Simulation summary

Pt3Ge2 in C2/m / GGA-PBEsol / volume 16.6 Å³ per atom [experiment: Pt3Ge2 (Pnma): volume = 15.83 Å³/atom (diffraction)]
In3AsSe3 in Cm / r²SCAN+rVV10 / bulk modulus 33 GPa
HfCdP2 in P3m1 / r²SCANh / energy of formation -0.69 eV per atom
Na13Sc2As3 in P-3m1, spin-orbit: if heavy / r²SCAN / resistivity at 300 K of a square wire 8 nm wide in r2SCAN, with any correction for spin-orbit coupling 19.0 μΩ cm
BaPbHf2S6 in P2_1/m / HSEsol / energy of formation -1.66 eV per atom
HgPo in Pnnm / r²SCAN+rVV10 / shear modulus 8 GPa / Young's modulus 21 GPa
LiSbSe2 in Fd-3m / r²SCAN / electronic permittivity 12.15 / lowest optical vibration at Γ -18 cm⁻¹ / highest vibration at Γ, with the longitudinal shift 266 cm⁻¹
actinium nitride in P6_3mc / r²SCAN / bulk modulus 80 GPa